compound	symmetry	method	remark	result	experiment
Co₂Fe₈Ge	C2/m	DFT (r2SCAN)	-	maximum on-site magnetic moment 2.90 μ_B; saturation magnetization 2.21 T; Fermi-level spin polarization magnitude 38 %; energy gain of the FM state over the most stable alternative spin configuration 117 meV per magnetic atom	-
Bi₂Mn₂Ba	P3̄m1	DFT (r2SCAN)	-	maximum on-site magnetic moment 4.37 μ_B; saturation magnetization 0.00 T; energy gain of the FM state over the most stable alternative spin configuration -172 meV per magnetic atom	Bi2Mn2Ba (ThCr2Si2-type, I4/mmm): ordered moment 3.83 μB (single crystal, for Mn, 4 K, single-crystal neutron diffraction)
Sc3CoC4	Immm	r²SCAN+rVV10	-	maximum on-site magnetic moment 0.55 μ_B; saturation magnetization 0.00 T; Fermi-level spin polarization magnitude 0.00 %; energy gain of the FM state over the most stable alternative spin configuration -5 meV per magnetic atom	-
Be₃Mn	P4/mmm	DFT (r2SCAN)	-	maximum on-site magnetic moment 1.74 μ_B; saturation magnetization 0.00 T; Fermi-level spin polarization magnitude 0.00 %; energy gain of the FM state over the most stable alternative spin configuration -15 meV per magnetic atom	-
FeCuPb₂Sr₂O₆	Pnc2	r²SCAN+U	-	maximum on-site magnetic moment 3.86 μ_B; saturation magnetization 0.00 T; energy gain of the FM state over the most stable alternative spin configuration -215 meV per magnetic atom	-
karelianite (V₂O₃)	-	DFT (r2SCAN)	the magnetic order is undecided	maximum on-site magnetic moment 1.37 μ_B; saturation magnetization 0.00 T	ordered moment 1.2 μB (for V)
Al₆Fe₅Mn	P4/mmm	DFT (r2SCAN)	-	maximum on-site magnetic moment 2.96 μ_B; saturation magnetization 0.04 T; Fermi-level spin polarization magnitude 9 %; energy gain of the FM state over the most stable alternative spin configuration -89 meV per magnetic atom	-
Ir₇Fe₅	Cmmm	DFT (r2SCAN)	-	maximum on-site magnetic moment 3.07 μ_B; saturation magnetization 0.16 T; Fermi-level spin polarization magnitude 8 %	-